{"compound": "CdIn2Se4", "space_group": "P-42m", "method": "r2SCAN", "Voigt–Reuss–Hill shear modulus [GPa]": 16.92, "polycrystalline Young's modulus (Hill) [GPa]": 43.66, "elastic stiffness coefficient c11 [GPa]": 49.83, "elastic stiffness coefficient c12 [GPa]": 34.01, "elastic stiffness coefficient c13 [GPa]": 25.70}
{"compound": "monoclinic C7H8S", "space_group": "P2_1", "system": "(010) in-plane biaxial strain of +2.4%", "method": "HSE06+D3(BJ)", "CBM effective mass [m₀]": 1.27}
{"compound": "trigonal Ce2AgAuSi2", "space_group": "P3m1", "system": "-1.5% uniaxial strain parallel to [1-100]", "method": "PET-OMat-S (machine-learned potential)", "strain energy per atom [meV per atom]": 1.755, "σ (uniaxial, tension positive) [GPa]": -1.654}
{"compound": "monoclinic Sc2BiSbSe6", "space_group": "Cm", "method": "DD-RSH-CAM", "calculated lowest direct band-gap energy E_dir [eV]": 1.477}
{"compound": "orthorhombic Cu4AgGa", "space_group": "Cmmm", "method": "GAM", "V/N [Å³ per atom]": 14.1}
{"compound": "tetragonal indium vanadate", "space_group": "I4_1/a", "method": "DD-RSH-CAM", "calculated band gap [eV]": 4.10}
{"compound": "monoclinic CaSiP2O8", "space_group": "C2/c", "system": "-2.4% uniaxial strain parallel to [001]", "method": "PBEsol", "V/N [Å³ per atom]": 11.0}
{"compound": "tetragonal Ta4AlPb", "space_group": "I422", "method": "LDA", "ΔEf [eV atom⁻¹]": 0.30}
{"compound": "Mo2VReTe8", "space_group": "Imm2", "system": "-1% biaxial strain in the (010) plane", "method": "rev-vdW-DF2", "harmonic mean of the directional hole effective masses [m₀]": 1.709, "strain energy per atom [meV per atom]": 2.411, "mean in-plane stress (negative in compression) [GPa]": -1.536}
{"compound": "rhombohedral BaCaBiBr", "space_group": "R-3m", "system": "at the lattice parameters of BaCaSbBr", "method": "SevenNet-0 (machine-learned potential)", "elastic stiffness coefficient c44 [GPa]": 14.29, "ν (Hill average)": 0.385, "polycrystalline P-wave velocity [km/s]": 2.954, "transverse wave speed cT in a polycrystalline solid [km/s]": 1.280, "θD from the mean sound velocity [K]": 126.6}
{"compound": "orthorhombic copper germanium selenide", "method": "r2SCAN", "V/N [Å³ per atom]": 21.6, "experimental value": "Cu2GeSe3 (Cc): volume 21.48 Å³/atom (293 K, diffraction)"}
{"compound": "monoclinic MnNi2Co3", "space_group": "C2/m", "method": "HSE06", "N(E) within ~0.2 eV of EF [states/eV per atom]": 0.276, "degree of spin polarisation around EF [%]": -23.08, "largest single-site spin moment (m_max) [μB]": 3.727}
{"compound": "monoclinic Ba2Cu2HfS5", "space_group": "C2/m", "method": "PBEsol", "remark": "doubtful: the gap is so narrow that the bands may be crossed or inverted", "calculated band gap [eV]": 0.10}
{"compound": "orthorhombic V15Fe", "space_group": "Cmmm", "method": "PET-OMat-S (machine-learned potential)", "remark": "without LO-TO splitting", "maximum zone-center phonon frequency (no LO-TO splitting) [cm^-1]": 279}
{"compound": "tetragonal BaMg2Au3", "space_group": "P4/mmm", "method": "HSE06", "V/N [Å³ per atom]": 21.9}
{"compound": "orthorhombic Ba2ZrSTe2Se", "space_group": "Immm", "method": "r2SCAN", "ΔEf [eV atom⁻¹]": -1.97}